Simulation summary

When Fe2BP3O12 (P6_3/m, hexagonal) is calculated with DFT-PBEsol, the mean atomic volume is 11.6 A^3/atom. When it is measured, the volume is 11.49 Å³/atom (293 K, diffraction). When C15 NbCr2 (Fd-3m, cubic) is calculated with rVV10, the mean atomic volume is 14.2 A^3/atom. Measurements on it find a volume of 14.13 Å³/atom (diffraction). We ran DFT-HSE06 on Ba2GdInSe5 (Cmc21) and found that its mean atomic volume is 30.6 A^3/atom. Experiment gives Ba2GdInSe5 (Cmc21) a volume of 29.57 Å³/atom (153 K, diffraction). When VOCl (Pmmn, orthorhombic) is calculated with r2SCAN+rVV10, the mean atomic volume is 16.2 A^3/atom. In experiments on VOCl (Pmmn), the volume is 16.44 Å³/atom (diffraction). We ran PBE+D3 on hexagonal MnPtGa (P6_3/mmc, hexagonal) and found that its mean atomic volume is 14.5 A^3/atom. Experiment gives it a volume of 15.08 Å³/atom (diffraction). When paraelectric RbH2PO4 (I-42d, tetragonal) is calculated with revTPSS, the mean atomic volume is 13.5 A^3/atom. Experiment gives RbH2PO4 (Fdd2) a volume of 13.04 Å³/atom (diffraction). We ran DFT-HSE06 on RbInS2 (C2/c) and found that its mean atomic volume is 30.5 A^3/atom. Experimentally, it has a volume of 29.33 Å³/atom (diffraction). We ran DFT-PBE on PbO-type FeTe and found that its mean atomic volume is 24.2 A^3/atom. As measured, FeTe (P63/mmc) has a volume of 17.67 Å³/atom (diffraction). We ran HSE06+D3 on YNiAl2 (Cmcm) and found that its mean atomic volume is 16.8 A^3/atom. When SrSn2Se4 (Fdd2, orthorhombic) is calculated with DFT-PBE, the mean atomic volume is 31.2 A^3/atom. Experiment gives it a volume of 28.99 Å³/atom (293 K, diffraction). When spinel CdCr2Se4 (Fd-3m) is calculated with optB86b-vdW, the mean atomic volume is 22.4 A^3/atom. Measurements on CdCr2Se4 (Fd-3m) find a volume of 22.07 Å³/atom (diffraction). We ran revPBE+D3 on Bi12SiO20 (I23, cubic) and found that its mean atomic volume is 15.6 A^3/atom. When it is measured, the volume is 15.63 Å³/atom (diffraction). We ran B3LYP on KNb3O8 (Cmcm, orthorhombic) and found that its mean atomic volume is 15.6 A^3/atom. Experiment gives KNb3O8 (Cmcm) a volume of 14.91 Å³/atom (diffraction). When Nowotny–Juza LiCdP is calculated with AM05, the mean atomic volume is 18.4 A^3/atom. We ran revPBE on tetragonal LaC2 (I4/mmm) and found that its mean atomic volume is 17.4 A^3/atom. When it is measured, the volume is 16.95 Å³/atom (diffraction). We ran BLYP on niggliite (PtSn) and found that its mean atomic volume is 22.3 A^3/atom. In the lab, it shows a volume of 19.81 Å³/atom (diffraction). We ran revPBE on A15 V3Sn (Pm-3n, cubic) and found that its mean atomic volume is 15.5 A^3/atom. When V3Sn (Pm-3n) is measured, the volume is 15.35 Å³/atom (diffraction). We ran rev-vdW-DF2 on IrS2 (Pnma) and found that its mean atomic volume is 16.9 A^3/atom. As measured, it has a volume of 16.54 Å³/atom (diffraction). We ran revPBE+D3 on MnBr2 (P-3m1) (remark: D3 may have made this false) and found that its mean atomic volume is 25.4 A^3/atom. We ran r2SCAN+D3 on rutile GeO2 (P42/mnm) and found that its mean atomic volume is 9.2 A^3/atom. In experiments on it, the volume is 9.26 Å³/atom (diffraction). We ran r2SCAN-L on Na2Te (Fm-3m) and found that its mean atomic volume is 31.6 A^3/atom. In experiments on Na2Te (Fm-3m), the volume is 32.60 Å³/atom (diffraction). When rock-salt VN (Fm-3m, cubic) is calculated with revPBE, the mean atomic volume is 8.9 A^3/atom. Measurements on it find a volume of 8.77 Å³/atom (diffraction). When orthorhombic YF3 (Pnma, orthorhombic) is calculated with DFT-r2SCAN, the mean atomic volume is 12.0 A^3/atom. Measurements on it find a volume of 11.95 Å³/atom (diffraction). When Fe2Ge3 (P-4c2, tetragonal) is calculated with rVV10, the mean atomic volume is 14.2 A^3/atom.